Simulation summary

At the DFT (PBE) level, NaCl-type rubidium bromide shows a computed smallest direct gap of 4.374 eV. Experimentally, RbBr (Fm-3m) has a band gap of 7.4 eV (rocksalt).
At the DFT (PBEsol) level, wurtzite aluminium nitride in P63mc, No. 186 shows a computed smallest direct gap of 4.112 eV. Experiment gives it a band gap of 6.28 eV.
According to DFT (PBEsol), ZrHfPb2O6 in I4mm, No. 107 (biaxially strained by +2% in the (110) plane) has a computed smallest direct gap of 2.651 eV.
At the HSE06@PBE level, Cd3Se2Te in Cmc21, No. 36 (under uniaxial strain of -3.6% in the [100] direction, other dimensions fixed) shows a computed smallest direct gap of 1.438 eV.
According to B3LYP, Cs3BrI2 in I4/mmm, No. 139 (biaxially strained by -0.75% in the (001) plane) has a computed smallest direct gap of 5.366 eV.
According to WC, KScHf2O6 in Amm2 has a computed smallest direct gap of 3.640 eV.
At the hybrid DFT (HSE06) level, HgK4CS in R3m, No. 160 ((0001) biaxial strain, ε∥ = +2%, ε⊥ = 0) shows a computed smallest direct gap of 0.925 eV.
At the HSE06@PBE level, Al8Te2Se3S3 in P3m1, No. 156 shows a computed smallest direct gap of 1.852 eV.
At the DFT (PBEsol) level, In3GaZn2O8 in R-3m, No. 166 (biaxially strained by +1.2% in the (0001) plane) shows a computed smallest direct gap of 1.368 eV.
According to DFT (PBEsol), cubic caesium antimonide in Fm-3m, No. 225 (-2.4% axial strain in the [110] direction) has a computed smallest direct gap of 1.081 eV. Experiment gives unstrained Cs3Sb (alloy, Fd-3m) a band gap of 1.6 eV (300 K).
At the PBE0@PBE level, Si2CO6 in C2, No. 5 shows a computed smallest direct gap of 9.196 eV.
At the HSE06@PBE level, Al7Te10 in R32, No. 155 (biaxially strained by -1% in the (10-10) plane) shows a computed smallest direct gap of 2.198 eV.
At the SCAN level, PbSrZr2O6 in P4/mmm (on the lattice of BaSrZr2O6) shows a computed smallest direct gap of 3.348 eV.
At the DFT (PBE) level, Zr2HfBa3O9 in Cmmm, No. 65 ([100], [001] shear strain component = +3.6%) shows a computed smallest direct gap of 3.323 eV.
According to HSEsol, MoSTe in R3m, No. 160 ((0001) biaxial strain, ε∥ = +2.4%, ε⊥ = 0) has a computed smallest direct gap of 1.741 eV.
At the DFT-LDA level, Hf4CaSrSn2O12 in I4/mmm, No. 139 shows a computed smallest direct gap of 3.185 eV.